Compound & Symmetry & System & Functional & Remark & Result & experiment \\
\hline
Ir2 Ta1 V1 & #123 & 100% unlike-species pairs, P4/mmm ordering & r²SCAN & - & lattice constant a 2.810 Å; lattice constant c 7.521 Å; density 17.24 g/cm³; mean distance to the nearest neighbour 2.735 Å & - \\
P & R-3m & at 6 GPa & rVV10 & - & volume 19.9 Å³ per atom & P (Cmce) at ambient pressure: volume = 19.03 Å³/atom (293 K, diffraction) \\
Ag1 Cu1 Hf1 Sn4 Zr1 & #25 & - & r²SCAN & - & volume 20.7 Å³ per atom & - \\
MnRhCoGe & F-43m & -2% uniaxial strain along [111] & LDA & - & density of states within about 0.2 eV of the Fermi level 0.400 states/eV per atom; mean Fermi velocity 4.456 10⁵ m/s; spin polarisation near the Fermi level 26.83 %; largest spin moment on one atom 3.239 μB; magnetocrystalline anisotropy (positive for an easy axis) -0.025 meV/atom; magnetocrystalline anisotropy per volume (positive for an easy axis) -0.330 MJ/m³ & - \\
In1 La2 Te1 & #166 & - & SevenNet-l3i5 (machine-learned potential) & doubtful: it relaxed to a cell whose proportions differ from the given one's by over 8% & shear modulus (Hill average) 17.98 GPa; Young's modulus (Hill average) 46.34 GPa; elastic constant C11 56.22 GPa; elastic constant C12 17.13 GPa; elastic constant C13 32.60 GPa; elastic constant C33 55.32 GPa & - \\
Ag1 As1 Pb1 S4 & #82 & - & MVS & - & hole mass (harmonic mean over directions) 0.764 m_e & - \\
Ag4 Fe1 Hf5 & #123 & - & rev-vdW-DF2 & - & density of states within about 0.2 eV of the Fermi level 0.929 states/eV per atom; spin polarisation near the Fermi level 6.58 %; largest spin moment on one atom 0.547 μB & - \\
Mn1 Pd8 Pt2 & #12 & spin polarisation off & HSE & - & density of states within about 0.4 eV of the Fermi level 0.830 states/eV per atom & - \\
Mo2 N2 Nb1 Si1 & #99 & - & AM05 & doubtful: it includes the strain energy of another functional's geometry & formation energy -0.28 eV per atom & - \\
Cr1 Ni3 & #47 & +1.5% (001) biaxial strain & GGA-PBEsol & - & volume 10.7 Å³ per atom & - \\
Au4B4TeSSe6 & P1, triclinic & using the Ag4B4TeSSe6 cell parameters & HSE & doubtful: the result may have an error that comes from the set-up or the analysis & mean distance from the Au site to its first shell of neighbours 2.766 Å & - \\
defect chalcopyrite CoGa$_2$S$_4$ & - & FM configuration & GGA-PBEsol & - & volume 19.7 Å³ per atom & - \\
C1 O2 & #60 & at 4 GPa & HLE17 & doubtful & electron effective mass 2.89 electron masses & - \\
Al2 As1 Ga1 In1 Sb3 & #6 & - & HSE03 & - & calculated band gap 0.00 eV & - \\
TaSe2 & P-6m2 & +4.5% biaxial strain in the (0001) plane, other dimensions held & rev-vdW-DF2 & - & density of states within about 0.4 eV of the Fermi level 0.730 states/eV per atom; energy relative to the unstrained cell 52.18 meV/atom; mean in-plane stress, positive in tension 7.857 GPa & - \\
Bi2 F8 Fe1 & #12 & - & GGA-PBEsol & - & bulk modulus 74 GPa & - \\
BaGa2SnO6 & P4/mmm & - & rSCAN & doubtful: it includes the strain energy of another functional's geometry & formation energy -1.81 eV per atom & - \\
L21 NbCo$_2$Al & - & at 2 GPa & GGA-PBEsol & - & lattice constant a 5.872 Å; density 7.800 g/cm³; mean distance to the nearest neighbour 2.543 Å; shortest distance from Co to its first shell of neighbours 2.543 Å; longest distance from Co to its first shell of neighbours 2.543 Å; change in volume -0.929 % & NbCo2Al (L2_1 (Heusler), Fm-3m) at ambient pressure: a = 5.946 Å \\
I6 Li2 Te1 & #148 & - & rVV10 & - & lowest optical phonon at the zone centre (negative if imaginary) 47.41 cm⁻¹ & - \\
TiB & Pnma & +4.5% uniaxial strain along [100] & r²SCAN & - & lattice constant a 6.379 Å; lattice constant b 3.031 Å; lattice constant c 4.513 Å; density 4.468 g/cm³; mean distance to the nearest neighbour 2.089 Å; shortest distance from B to its first shell of neighbours 1.808 Å & TiB (Pnma): a = 6.12, b = 3.06, c = 4.56 Å (diffraction, on the paper's own axes); unstrained TiB (orthorhombic, Pnma): density = 4.56 g/cm³ (theoretical density) \\
β-TeO2 & Pbca & at 4 GPa & PET-OMat-S+D3(BJ) (machine-learned potential) & - & volume 14.1 Å³ per atom & TeO2 (Pbca) at ambient pressure: volume = 15.36 Å³/atom (diffraction) \\
Al3 Pt1 Ti2 & #194 & - & optB86b-vdW+SOC & - & density of states within about 0.4 eV of the Fermi level 0.943 states/eV per atom; largest spin moment on one atom 0.293 μB; largest orbital moment on one atom, in size 0.009 μB & - \\
inverse perovskite Ca$_3$SnO & - & +0.75% (110) biaxial strain & r²SCAN & - & volume 22.8 Å³ per atom & unstrained Ca3SnO (Pm-3m): volume = 22.59 Å³/atom (diffraction) \\
MnBi2O6 & P-31m & - & PBEsol+DMFT & - & largest lasting moment of a d shell in the paramagnet 3.106 μB; largest instantaneous moment of a d shell 3.332 μB & - \\
As4 Sc5 Se1 & #87 & - & PET-OMAD-S (machine-learned potential) & - & elastic constant C44 38.33 GPa; Poisson's ratio (Hill average) 0.244; longitudinal speed of sound in a polycrystal 5.609 km/s; transverse speed of sound in a polycrystal 3.265 km/s; elastic Debye temperature 398.7 K & - \\
La1 O6 Sr2 Ta1 & #148 & - & GGA-PBEsol & - & formation energy -3.14 eV per atom & - \\
K2BiRuO6 & Fm-3m & on the lattice of K2NbRuO6 & LDA & - & magnetic moment 0.25 μB per atom & - \\
C$_{13}$H$_6$F$_4$O$_4$Se & #19 & - & SevenNet-0+D3(BJ) (machine-learned potential) & without LO-TO splitting & highest zone-center phonon 3477 cm⁻¹ & - \\
Be1 Se2 Te1 Zn2 & #156 & +2.25% (10-10) biaxial strain & HSE & - & electron effective mass 0.15 electron masses & - \\
Ba2 I1 K1 O6 & #148 & +0.8% [11-20] uniaxial strain & vdW-DF-cx & doubtful: the cells may differ in a second way, such as a distortion that only some of them made, so their differences needn't come from the stated change & hole mass (harmonic mean over directions) 2.241 m_e & - \\
ZrNiAgSi2 & I-4m2 & - & TM & - & density of states within about 0.2 eV of the Fermi level 0.324 states/eV per atom & - \\
Al5 As4 In1 P2 & #156 & -0.5% (0001) biaxial strain & GGA-PBEsol & - & calculated band gap 0.55 eV & - \\